Calculated properties

Compound  Symmetry  experiment  Theory  Remark  Result
Cd2EuSb2  P-3m1  saturation moment per atom 1.4 μB (trigonal, single crystal, in a saturating field, 2 K, isothermal magnetisation)  r²SCAN  -  max. atomic moment 6.92 μ_B; magnetization 0.54 T; absolute value of the spin polarization at E_F 65 %; energy gain of the FM state over the most stable alternative spin configuration 1 meV per magnetic atom
BaMnCl4  Cmc21  -  r2SCAN+U+rVV10  -  max. atomic moment 4.42 μ_B; magnetization 0.00 T; energy gain of the FM state over the most stable alternative spin configuration -24 meV per magnetic atom
Ni5Mg  F-43m  -  r²SCAN  -  max. atomic moment 0.88 μ_B; magnetization 0.44 T; absolute value of the spin polarization at E_F 70 %; energy gain of the FM state over the most stable alternative spin configuration 16 meV per magnetic atom
VNiF6  R-3  -  r2SCAN+U  -  max. atomic moment 1.75 μ_B; magnetization 0.00 T; energy gain of the FM state over the most stable alternative spin configuration -8.1 meV per magnetic atom
CoFeF6  P21/c  -  r2SCAN+U  -  max. atomic moment 4.07 μ_B; magnetization 0.00 T; energy gain of the FM state over the most stable alternative spin configuration -146 meV per magnetic atom
Ce2Ta5O9  P4/mmm  -  GGA-PBE  -  max. atomic moment 1.22 μ_B; magnetization 0.15 T; absolute value of the spin polarization at E_F 78 %; energy gain of the FM state over the most stable alternative spin configuration 27 meV per magnetic atom
TcFe2NiO6  Pc  -  r2SCAN+U  -  max. atomic moment 3.90 μ_B; magnetization 0.56 T; energy gain of the FM state over the most stable alternative spin configuration -143 meV per magnetic atom
CeCo2Al9  P6/mmm  -  r²SCAN  -  max. atomic moment 1.24 μ_B; magnetization 0.08 T; absolute value of the spin polarization at E_F 73 %; energy gain of the FM state over the most stable alternative spin configuration 2 meV per magnetic atom
PtCoSr3O5  C2/c  -  r2SCAN+U  -  max. atomic moment 2.47 μ_B; magnetization 0.00 T; energy gain of the FM state over the most stable alternative spin configuration -1 meV per magnetic atom
ZnCuGdP2  P3m1  -  r²SCAN  the magnetic order is undecided  max. atomic moment 6.99 μ_B; magnetization 0.91 T; absolute value of the spin polarization at E_F 100 %; energy gain of the FM state over the most stable alternative spin configuration 0.0 meV per magnetic atom
MnMgTe2  Imm2  -  r2SCAN+rVV10  -  max. atomic moment 4.43 μ_B; magnetization 0.00 T; energy gain of the FM state over the most stable alternative spin configuration -75 meV per magnetic atom
Ca2MgOsO6  P21/c  -  r²SCAN  -  max. atomic moment 0.91 μ_B; magnetization 0.20 T; absolute value of the spin polarization at E_F 100 %; energy gain of the FM state over the most stable alternative spin configuration 10 meV per magnetic atom
Mn3Lu2O6  P-1  -  r2SCAN+U  -  max. atomic moment 4.21 μ_B; magnetization 0.00 T; energy gain of the FM state over the most stable alternative spin configuration -35 meV per magnetic atom
Cr4KO8  I4/m  saturation moment per atom 0.68 μB  r2SCAN+rVV10  -  max. atomic moment 1.93 μ_B; magnetization 0.76 T; absolute value of the spin polarization at E_F 100 %; energy gain of the FM state over the most stable alternative spin configuration 18 meV per magnetic atom
SnVO5P  P-1  -  r2SCAN+U  the magnetic order is undecided  max. atomic moment 1.53 μ_B; magnetization 0.00 T; energy gain of the FM state over the most stable alternative spin configuration 0.0 meV per magnetic atom
AgV3S6  P-1  -  r²SCAN  the magnetic order is undecided  max. atomic moment 1.36 μ_B; magnetization 0.24 T; absolute value of the spin polarization at E_F 100 %; energy gain of the FM state over the most stable alternative spin configuration 1 meV per magnetic atom
CrAs2O7  P21  -  r²SCAN  -  max. atomic moment 1.67 μ_B; magnetization 0.17 T; energy gain of the FM state over the most stable alternative spin configuration 2 meV per magnetic atom
Ir2Os2Ni  I4/mmm  -  r²SCAN  the magnetic order is undecided  max. atomic moment 0.57 μ_B; magnetization 0.00 T; absolute value of the spin polarization at E_F 0.0 %; energy gain of the FM state over the most stable alternative spin configuration -2 meV per magnetic atom
V4O3F2  P-3m1  -  r2SCAN+U+rVV10  -  max. atomic moment 2.19 μ_B; magnetization 0.00 T; energy gain of the FM state over the most stable alternative spin configuration -271 meV per magnetic atom
BeMn4Zr2N2  I4mm  -  r2SCAN+rVV10  -  max. atomic moment 3.76 μ_B; magnetization 0.03 T; absolute value of the spin polarization at E_F 6 %
SrGeOsO5  C2/c  -  r²SCAN  -  max. atomic moment 0.61 μ_B; magnetization 0.00 T; energy gain of the FM state over the most stable alternative spin configuration -96 meV per magnetic atom
Co7Mn5Si4  P-43m  -  GGA-PBE  -  max. atomic moment 2.81 μ_B; magnetization 1.18 T; absolute value of the spin polarization at E_F 100 %; energy gain of the FM state over the most stable alternative spin configuration 110 meV per magnetic atom
CrH5N2  C2/c  -  r2SCAN+rVV10  -  max. atomic moment 2.10 μ_B; magnetization 0.00 T; energy gain of the FM state over the most stable alternative spin configuration -124 meV per magnetic atom
CrNa2Cl4  P21/c  -  r2SCAN+U  -  max. atomic moment 3.46 μ_B; magnetization 0.00 T; energy gain of the FM state over the most stable alternative spin configuration -2 meV per magnetic atom